DFT results

Within HSE06@PBE, a (010)-oriented surface of orthorhombic GeSi2 (Imma) (hydrogen-terminated film, 11.7 Å thick) is found to have a computed band gap of 1.5 eV.
A (010)-oriented surface of orthorhombic ordered W0.5Mo0.5Si2 (Cmmm) (11.7-Å-thick slab) was studied in DFT (PBE), where its computed band gap equals 0.0 eV.
Within MS2, a (11-20)-oriented surface of hexagonal AuNaTe (P6_3/mmc) (4.7-Å-thick slab) is found to have a computed band gap of 0.7 eV.
Within PW91, a (110)-oriented surface of cubic InLi2Pd (F-43m) (4.5-Å-thick slab) is found to have a computed band gap of 0.0 eV.
A (001)-oriented surface of silicon-III (hydrogen-terminated film, 10.0 Å thick) was studied in HSE03, where its computed band gap equals 0.8 eV. When bulk Si (Ia-3) is measured, the band gap is 0.03 eV (far-infrared transmission).
A nanosheet of orthorhombic antimony telluride (Pnma) (2-layer stack) was studied in r2SCAN+D4, where its computed band gap equals 0.6 eV. Measurements on bulk Sb2Te3 (R-3m) find a band gap of 0.3 eV (300 K).
A (010)-oriented surface of monoclinic ordered Cd0.5Zn0.5Se0.75Te0.25 (Cm) (6.3-Å-thick slab) was studied in PBE0@PBE, where its computed band gap equals 3.4 eV.
Within HSE06@PBE, a (11-20)-oriented surface of wurtzite gallium phosphide (9.7-Å-thick slab) is found to have a computed band gap of 2.3 eV. Measurements on GaP (P63mc) find a band gap of 2.19 eV (nanostructure, film, 10 K, photoluminescence excitation).
A (010)-oriented surface of monoclinic BiGe2SbTe5 (Cm) (12.1-Å-thick slab) was studied in DFT (PBEsol), where its computed band gap equals 0.5 eV.
orthorhombic SbSe4V (Imma) was studied in DFT (PBEsol), where its computed band gap equals 0.0 eV.
A (100)-oriented surface of monoclinic ordered Hf0.5Ti0.5O2 (C2) (9.7-Å-thick slab) was studied in DFT (PBEsol), where its computed band gap equals 3.1 eV. Measurements on Hf0.5Ti0.5O2 (orthorhombic, Pbcn) find an optical gap of 3.42 eV (film, as deposited, indirect allowed transition, XPS Hf:Ti 0.48:0.52, optical absorption).
Within r2SCAN+SOC, a (101)-oriented surface of tetragonal Si2Th3 (P4/mbm) (7.3-Å-thick slab) is found to have a computed band gap of 0.0 eV.
YScN2 (P4/mmm) was studied in HSE06 hybrid DFT, where its computed band gap equals 1.0 eV.
A nanosheet of monoclinic ordered Bi2Se0.5Te2.5 (P2/m) (thickness 1 layer) was studied in PBE+D3(BJ), where its computed band gap equals 0.9 eV.
Within DFT (PBEsol), InScAl2O6 (Cm) (remark: doubtful: it relaxed to a cell whose proportions differ from the given one's by over 8%) is found to have a computed band gap of 2.7 eV.
Within HSE06@PBE, a sheet of Ga6TeSe3S2 (Cm) (3 layers) is found to have a computed band gap of 1.8 eV.